Simulation summary

Crystal & Symmetry & System & Theory & Remark & Average volume per atom [Å³/atom] & experiment \\
\hline
tetragonal In$_{2}$BAlN$_{4}$ & #82 & +2% biaxial strain in the (001) plane & PBE+D4 & - & 11.3 & - \\
R8 Ge & R-3 & +2.4% biaxial strain in the (0001) plane & Tersoff (force field) & doubtful: it relaxed to a cell whose proportions differ from the given one's by over 8% & 21.5 & unstrained Ge (Fd-3m): volume = 22.64 Å³/atom (298 K, diffraction) \\
tetragonal TiWO$_{5}$ & #107 & at 20 GPa & GGA-PBEsol & - & 14.1 & - \\
cubic CoNiSi & #216 & - & vdW-DF-cx & - & 12.6 & - \\
tetragonal Ba$_{2}$La$_{2}$CdO$_{6}$ & #139 & - & PET-OMat-S (machine-learned potential) & - & 19.3 & - \\
cubic zirconium orthosilicate (ZrSiO$_{4}$) & #216 & -1% biaxial strain in the (110) plane & GGA-PBEsol & - & 23.2 & unstrained ZrSiO4 (I41/amd): volume = 10.93 Å³/atom (diffraction) \\
TiCl4 & P2/c & -0.8% biaxial strain in the (001) plane & PET-MAD-S 1.6+D3(BJ) (machine-learned potential) & - & 24.5 & unstrained TiCl4 (P21/c): volume = 29.62 Å³/atom (150 K, diffraction) \\
Cu3Au-type PdAu$_{3}$ & - & -1.5% uniaxial strain along [001] & EAM (force field) & - & 16.4 & - \\
WMo2N3 & P63/mmc & -2.4% biaxial strain in the (0001) plane & PET-OMat-S (machine-learned potential) & - & 9.8 & - \\
cubic cobalt monosilicide (CoSi) & #225 & - & GFN1-xTB (tight binding) & - & 13.0 & - \\
cubic Laves phase MgZn$_{2}$ & - & - & SevenNet-0 (machine-learned potential) & - & 16.9 & MgZn2 (P63/mmc): volume = 16.23 Å³/atom (diffraction) \\
trigonal SnSi$_{5}$ & #156 & - & WC & - & 22.2 & - \\